Calculated properties

Pd2PtTe6 (R-3) / PET-OMAD-S (machine-learned potential) / G<sub>VRH</sub>: 30.68 GPa / VRH Young's modulus: 81.22 GPa / largest normal-mode wavenumber at the simulation cell's Brillouin-zone center: 178.9 cm-1 / mixing enthalpy with respect to P-3m1 PdTe<sub>2</sub> and P-3m1 PtTe<sub>2</sub>: 2.788 meV atom⁻¹ / Hill-averaged Poisson ratio: 0.324 / aggregate compressional wave velocity V<sub>P</sub>: 3.602 km/s
CuMn2As2O8 (P-1) / MACE-MPA-0 (machine-learned potential) / G<sub>VRH</sub>: 26.59 GPa / VRH Young's modulus: 70.05 GPa / Hill-averaged Poisson ratio: 0.318 / aggregate compressional wave velocity V<sub>P</sub>: 4.853 km/s / S-wave velocity of the polycrystalline material: 2.509 km/s / θ<sub>D</sub>^el: 349.9 K
HgZnSn2P4 (I-4) / HSE06 / computed minimum vertical band gap: 1.053 eV / directional harmonic mean hole mass ⟨1/m<sub>h</sub>*⟩⁻¹: 0.154 mₑ
cubic perovskite SrNbO3 (Pm-3m) / PBEsol / mean density of states in a window of roughly ±0.4 eV centred on E<sub>F</sub>: 0.238 states/eV per atom / largest normal-mode wavenumber at the simulation cell's Brillouin-zone center: 771.4 cm-1
Ti<sub>3</sub>STe<sub>5</sub> (No. 156), same cell size and shape as Hf<sub>3</sub>STe<sub>5</sub> / rVV10 (remark: without LO-TO splitting) / ω<sub>max</sub>(Γ): 267 cm-1
W<sub>2</sub>CrSe<sub>4</sub>Te<sub>2</sub> (No. 156) / LDA+U (remark: not the ground state; doubtful) / computed electronic band gap: 0.72 eV
VRuSb (No. 216), same cell size and shape as VFeSb / PBEsol / bulk modulus B: 310 GPa
HfTiAl<sub>2</sub> (No. 123), shear strain of +1.5% between the [001] and [110] directions / PET-MAD-S 1.6 (machine-learned potential) / strain energy E<sub>s</sub>: 1.327 meV atom⁻¹ / tangential stress: 1.555 GPa
PbB<sub>2</sub>SnO<sub>6</sub> (No. 148) / HSE06 (remark: without LO-TO splitting) / ω<sub>max</sub>(Γ): 1252 cm-1
Nb<sub>5</sub>Mo (No. 65), ε_[010] = -2.4%, uniaxial / MACE-MPA-0 (machine-learned potential) / cell volume per atom: 17.7 Å³ per atom
La5SbP4 (Immm) / MACE-MPA-0 (machine-learned potential) / formation enthalpy: -1.50 eV/atom
LaNiZnAl (No. 160) / PET-OMat-S (machine-learned potential) / lowest optical phonon frequency at Γ (imaginary shown as negative): 107.2 cm-1
Cs2POF5 (I4mm) / PBEsol (remark: without LO-TO splitting) / ω<sub>max</sub>(Γ): 1030 cm-1
SnTi3C2Ge2 (Pmm2) / PBEsol / cell volume per atom: 17.9 Å³ per atom
CrCuTe<sub>4</sub> (No. 10), (100) biaxial strain, ε = +3% / LDA / computed electronic band gap: 0.00 eV
ZnSn<sub>2</sub>C<sub>3</sub>N<sub>6</sub> (No. 12), P = 16 GPa / PET-MAD-S 1.6 (machine-learned potential) / lowest optical phonon frequency at Γ (imaginary shown as negative): -169.6 cm-1
RbCd<sub>4</sub>P<sub>2</sub>As (No. 166), (0001) biaxial strain, ε = +0.5% / BEEF-vdW (remark: without LO-TO splitting) / ω<sub>max</sub>(Γ): 253 cm-1
D022 tantalum trialuminide, (001) biaxial strain, ε = +2% / r²SCAN / strain along the (001) plane normal: -0.804 %
L21 TaNi<sub>2</sub>Al / r²SCAN / cell volume per atom: 13.1 Å³ per atom
CaLiScIn (No. 216) / PBEsol / cell volume per atom: 24.0 Å³ per atom
nickel disilicide (NiSi<sub>2</sub>) (No. 225), (111) biaxial strain, ε = +1.2% / r²SCAN / lowest optical phonon frequency at Γ (imaginary shown as negative): 301.2 cm-1 / ab-plane electron-phonon resistivity at 300 K: 11.16 μΩ-cm / c-axis ρ<sub>e</sub>-ph at 300 K: 11.70 μΩ-cm / electron-phonon mass enhancement parameter λ: 0.265 / electron mean free path λ (300 K): 13.91 nm [experiment: unstrained NiSi2 (Fm-3m): resistivity 50 μΩ cm (295 K), resistivity 50 μΩ cm]
CaMgZn2Al (I-4m2), -0.75% biaxial strain in the (001) plane / r2SCAN+D3(BJ)-ATM / mean density of states in a window of roughly ±0.2 eV centred on E<sub>F</sub>: 0.461 states/eV per atom / strain energy E<sub>s</sub>: 0.648 meV atom⁻¹ / mean in-plane stress σ<sub>∥</sub> (positive = tensile): -0.713 GPa
RuNi<sub>5</sub>Sn<sub>2</sub> (No. 139) / PBEsol / magnetic moment: 0.17 Bohr magnetons per atom
MgVO3 (Cmcm), -3% uniaxial strain along [001] / rSCAN / computed electronic band gap: 1.80 eV
TiNi<sub>4</sub>Pt (No. 216) / SevenNet-l3i5 (machine-learned potential) / cell volume per atom: 12.1 Å³ per atom
InGa<sub>2</sub>AsSb<sub>2</sub> (No. 119) / PET-MAD-S 1.6 (machine-learned potential) / cell volume per atom: 28.7 Å³ per atom
Zr3PtRh2Zn3 (P-62m) / HSE06 (remark: doubtful: it includes the strain energy of another functional's geometry) / formation enthalpy: -0.80 eV/atom
BeZn<sub>4</sub>SeTe<sub>4</sub> (No. 160) / PBEsol / bulk modulus B: 54 GPa
Li<sub>2</sub>SnGeSe<sub>4</sub> (No. 8) / BEEF-vdW (remark: doubtful) / directional harmonic mean hole mass ⟨1/m<sub>h</sub>*⟩⁻¹: 0.522 mₑ
zinc blende boron phosphide, (110) biaxial strain, ε = -2% / PET-OMat-S (machine-learned potential) / cell volume per atom: 11.3 Å³ per atom [experiment: unstrained BP (F-43m): volume 11.77 Å³/atom (diffraction)]
Ti<sub>3</sub>MoIr<sub>2</sub> (No. 65) / HSE06 / mean density of states in a window of roughly ±0.2 eV centred on E<sub>F</sub>: 0.201 states/eV per atom
RbYO<sub>2</sub> (No. 166), same cell size and shape as RbLaO<sub>2</sub> / PBEsol / average nearest-neighbour interatomic distance: 2.558 angstrom / mean bond length between the Y site and its 6 nearest neighbours: 2.397 angstrom